Calculated properties

nickelous oxide (R-3m), substitutional Hf impurity at the Ni site (Hf_{Ni}), site fraction 1/14
functional: DD-RSH-CAM
remark: doubtful: the moment doesn't fit the electron count, so bands are partly filled on this k-mesh
calculated largest energy gap near the Fermi level: 4.117 eV
calculated HOMO-LUMO gap: 0.000 eV
net spin magnetic moment per cell: 3.001 μ_B
largest on-site spin moment: 1.771 μ_B
measured: undoped NiO (R-3m): band gap 4.0 eV (powder, O K-edge x-ray emission and absorption)

TaV5Si2 (P-4m2)
functional: r2SCAN
atomic volume: 13.5 Å^3/atom

ordered BaCu2As0.5Sb1.5 (C222)
functional: OFR2
average DOS within approximately ±0.4 eV of the Fermi level: 0.351 states/eV per atom

Ba2PtCu (R3m)
functional: vdW-DF3-opt2
remark: doubtful
average vF: 3.139 10⁵ m/s